Calculated properties

Cs$_{4}$KCuO$_{2}$Te in P4/mmm
functional: DFT (r2SCAN)
volume: 36 Å³/atom

ScRhCoSi2 in C2, -0.5% uniaxial strain along [100]
functional: DFT (PBEsol)
volume: 14 Å³/atom

Sb2STe2 in Cm, at 4.5 GPa
functional: DFT (LDA)
volume: 25 Å³/atom

La2Cd2Ge in Cmcm, -0.75% uniaxial strain along [100]
functional: DFT (r2SCAN)
volume: 28 Å³/atom

Ba2TlSbO6 in Fm-3m, -3% biaxial strain in the (001) plane
functional: hybrid DFT (HSE06)
volume: 14 Å³/atom

IrB$_{2}$ in Pmmn
functional: TPSS
volume: 10 Å³/atom

C$_{10}$H$_{5}$Cl$_{2}$NO$_{2}$ in P-1, at 2 GPa
functional: PET-OMat-S+D3(BJ) (machine-learned potential)
volume: 10 Å³/atom
experiment: C10H5Cl2NO2 (P-1) at ambient pressure: volume = 11.82 Å³/atom (173 K, diffraction)

Al3B3As4Sb2 in P3m1
functional: DFT (PBEsol)
volume: 20 Å³/atom

BaRh$_{3}$Sn$_{2}$ in P6/mmm
functional: r2SCAN+SOC
volume: 21 Å³/atom

Cd$_{2}$ZnO$_{2}$Cl$_{2}$ in C2/m
functional: hybrid DFT (HSE06)
volume: 18 Å³/atom

NbCoCu$_{4}$ in F-43m, +3% biaxial strain in the (001) plane
functional: SevenNet-l3i5 (machine-learned potential)
volume: 13 Å³/atom

NiRu$_{2}$Ge$_{2}$ in P4/mbm, at 5 GPa
functional: DFT (PBEsol)
volume: 13 Å³/atom

Zn$_{2}$SnTe$_{3}$ in P-3m1
functional: hybrid DFT (HSE06)
volume: 26 Å³/atom

MoPt2 in Immm, +1% biaxial strain in the (010) plane
functional: MS-PBEl
volume: 15 Å³/atom
experiment: unstrained MoPt2 (Immm): volume = 15.06 Å³/atom (diffraction)

Ni$_{2}$GeS$_{4}$ in Fd-3m, +3% biaxial strain in the (001) plane
functional: PET-OMat-S (machine-learned potential)
volume: 17 Å³/atom

KNaSrCaBr$_{6}$ in R3
functional: DFT (r2SCAN)
volume: 35 Å³/atom

Ti2W10Al3Cu in Fmm2, +1.5% biaxial strain in the (001) plane
functional: CHGNet 0.3.0 (machine-learned potential)
volume: 16 Å³/atom

CdI2-type SiS$_{2}$
functional: r2SCAN+D3(BJ)
volume: 18 Å³/atom
experiment: SiS2 (I-42d): volume = 21.34 Å³/atom (diffraction)

Re$_{3}$Co in P6$_{3}$/mmc
functional: DFT (PBEsol)
volume: 13 Å³/atom

Ir$_{2}$PbGa$_{2}$ in P6$_{3}$/mmc
functional: DFT (PBEsol)
volume: 18 Å³/atom

Ti2ZnN in P63/mmc, +2% biaxial strain in the (0001) plane
functional: CHGNet 0.3.0 (machine-learned potential)
volume: 13 Å³/atom

NaSnCl$_{3}$ in Cm
functional: MACE-MPA-0 (machine-learned potential)
volume: 31 Å³/atom

Ag2AlH5 in P4/mmm
functional: r2SCAN+SOC
volume: 11 Å³/atom

K2ZrTaN6 in P4/mmm, P4/mmm order with 33% unlike pairs
functional: DFT (r2SCAN)
volume: 15 Å³/atom

GdRu$_{2}$Si$_{2}$ in I4/mmm
functional: DFT (PBEsol)
volume: 16 Å³/atom

ZrRhGa in P-6m2
functional: DFT (PBEsol)
volume: 16 Å³/atom

GeSi$_{4}$ in Imm2
functional: GFN1-xTB (tight binding)
volume: 22 Å³/atom

GeSi$_{5}$ in P-3m1
functional: LAK
volume: 21 Å³/atom

BaCaSc4O8 in F-43m
functional: rigid-ion Morse (force field)
volume: 14 Å³/atom

Zr2I5Br in Amm2
functional: DFT (LDA)
volume: 34 Å³/atom

hcp Fe
functional: TM
volume: 10 Å³/atom
experiment: Fe (Im-3m): volume = 11.70 Å³/atom (8 K, diffraction)

TlSnSbBr$_{6}$ in P312
functional: hybrid DFT (HSE06)
volume: 39 Å³/atom